Calculated properties

compound & space group & theory & remark & formation energy [eV/atom] & experimental value \\
\hline
Al3In3PAs5 & P3m1, #156 & r2SCAN meta-GGA & - & -0.49 & - \\
AgAuO2 & Pmna, #53 & MACE-MPA-0 (machine-learned potential) & doubtful: it relaxed to a cell whose proportions differ from the given one's by over 8% & -0.25 & - \\
Co2ZrLaGe2 & P-3m1, #164 & SevenNet-0 (machine-learned potential) & - & -0.68 & - \\
SnMnCo2 & Fm-3m, #225 & r²SCAN+rVV10 & - & -0.19 & formation enthalpy = -62.5 kJ/mol (give or take 0.029, at 298 K, by direct synthesis calorimetry) \\
BTe & R-3m, #166 & rev-vdW-DF2 & - & 0.19 & - \\
In5N3Sb2 & R-3m, #166 & HSE06 hybrid DFT & - & 0.30 & - \\
BaPt2Ni & R-3m & DFT (PBEsol) & - & -0.40 & - \\
LiRuCl6 & R-3 & r2SCAN meta-GGA & not the ground state & -0.97 & - \\